First-principles data

SCAN gives the (11-20) surface of CsNaCl2 in R-3m (8.9 Å film) (remark: doubtful: it includes the strain energy of another functional's geometry) a surface energy γ of 0.18 J/m2. GFN1-xTB (tight binding) gives monoclinic B6N3As2P in Cm a volume per atom of 9.3 Å3/atom. PBE+D3(BJ) predicts that the (111) surface of L12 Ag3Mg in Pm-3m (7.2 Å film) (remark: doubtful: it includes the strain energy of another functional's geometry) has a surface energy γ of 1.31 J/m2. PBEsol predicts that a (010) slab of orthorhombic gold sesquioxide (Au2O3) in Fdd2 (12.8 Å film) has a surface energy γ of 1.32 J/m2. PBE predicts that the (110) surface of rock-salt TiC in Fm-3m (9.1 Å film) has a N(E) within ~0.2 eV of EF of 0.391 states/eV per atom. PBEsol gives a (001) slab of orthorhombic In2Ca3As4 in Pnnm (4.3 Å film) a computed direct gap Eg,dir of 0.949 eV. HSE06@PBE predicts that a (010) slab of sinoite (disilicon dinitride oxide) (11.0 Å film) has a computed direct gap Eg,dir of 4.758 eV. PET-MAD-S 1.6 (machine-learned potential) predicts that a (0001) slab of phenacite-type trigermanium tetranitride (7.7 Å film) has a surface energy γ of 2.27 J/m2. In the lab, Ge (Fd-3m) shows a density of 5.33 g/cm³ (300 K). In the lab, Ge (P63/mmc) shows a = 3.986, c = 6.577 Å (nanostructure, synchrotron X-ray diffraction). PBE predicts that hexagonal-diamond germanium has a lattice parameter a of 4.055 angstrom, a c of 6.689 angstrom, a calculated density of 5.065 g/cm³, a mean nearest-neighbour distance of 2.487 angstrom and a shortest distance between non-H atoms of 2.487 angstrom. PBE+D3(BJ) gives In2SeS in R3m a volume per atom of 27.5 Å3/atom. PBE+D3(BJ) predicts that the point defect Nb(Ta) in hexagonal WTaS4 in P-6m2 (1 in 4) has a lattice parameter a of 3.227 angstrom, a c of 12.02 angstrom, a ⟨d⟩ from the doped site to its 6 NNs of 2.453 angstrom and a volumetric strain based on volume per atom of -0.138 %. Measurements on GeSe (Pnma) find an electron affinity of 4.27 eV (ionisation energy less the band gap). SCAN gives a freestanding sheet of alpha-germanium(II) selenide (4 layers) a CBM depth below vacuum of 3.74 eV.